Crystal & Space group & System & expt. & Method & Remark & Result \\
\hline
In4Tl3KTe8 & No. 89 & - & - & r²SCAN+rVV10 & - & K_0 26 GPa \\
HgCsCl3 & No. 145 & S incorporated on the Cl sublattice & - & r²SCAN+rVV10, against HSE06's band edges & - & deepest defect level measured from the nearest band edge 1.09 eV; donor depth below E_c 1.09 eV; dopant acceptor ionization energy E_A − E_V 1.09 eV \\
NiZr2Te2 & R-3m & - & - & r²SCAN & - & modulus of elasticity in shear 18 GPa; tensile modulus 46 GPa \\
BiLaO3 & No. 12 & - & - & r²SCAN+U & - & formation enthalpy -2.6 eV per atom \\
Ga2CuMg & No. 62 & - & - & r²SCAN & - & atomic volume 16 A^3/atom \\
Al3YTe6 (100) & No. 10 & - & - & r²SCAN+rVV10 & may be polar & surface energy σ 0.5 J/m2 \\
Ti2AuC & P63/mmc & - & - & r²SCAN & - & formation enthalpy -0.7 eV per atom \\
OsHoSr2O6 & No. 87 & neutral vacancy on the O sublattice, O-rich chemical potentials & - & r²SCAN & - & formation enthalpy 5.2 eV \\
CaNb2O4 & Pbcm & - & volume = 12.55 Å³/atom (diffraction) & r²SCAN & - & atomic volume 13 A^3/atom \\
Cu2MgSi2 (114) & No. 139 & - & - & GGA-PBEsol & - & surface energy σ 1.2 J/m2 \\
AgSO4 & P21/m & - & - & r²SCAN & - & modulus of elasticity in shear 18 GPa; tensile modulus 46 GPa \\
ordered Sn0.5Ge0.5Se & No. 6 & - & - & vdW-DF3-opt2 & - & crystal density 5.81 g/cm³; decomposition energy ΔE_d (compound minus competing phases) 20 meV per atom \\